Crystal; Symmetry; Theory; Volume [Å³/atom]; measured
CuAlSn₂O₆; C2/m, no. 12; r²SCAN+rVV10; 11; -
Ti₅Fe₂GeC₅; P4/mmm, no. 123; DFT (PBEsol); 10; -
LiMnF₄; I4₁md, no. 109; r²SCAN+U; 11; -
YBC; Cmcm; r2SCAN meta-GGA; 13; -
HgCd4Te5; R3m; r²SCAN+rVV10; 35; -
Bi₂O₃; P3₂, no. 145; r2SCAN meta-GGA; 21; Bi2O3 (P-421c): volume 16.91 Å³/atom (diffraction)
orthorhombic LiInSe₂; -; HSE06 hybrid DFT; 26; -
Fe5CoSn2; Amm2; r2SCAN meta-GGA; 14; -
B2 CoGa; Pm3̄m, no. 221; r2SCAN meta-GGA; 12; volume 11.98 Å³/atom (diffraction)
BiSnCl₅; P2₁/c, no. 14; r2SCAN meta-GGA; 31; -
Ag₂TiSnO₆; P2/m, no. 10; r²SCAN+rVV10; 12; -
CuInSnGeAs₄; I4̄, no. 82; r2SCAN meta-GGA; 25; -
Zn₂Nb₂Te₅; P1, no. 1; r²SCAN+rVV10; 27; -
TaMn; R-3m; r2SCAN meta-GGA; 15; -
InSiPS₂; P3m1, no. 156; r²SCAN+rVV10; 22; -
BaPdAs₂; Cmcm, no. 63; r2SCAN meta-GGA; 24; -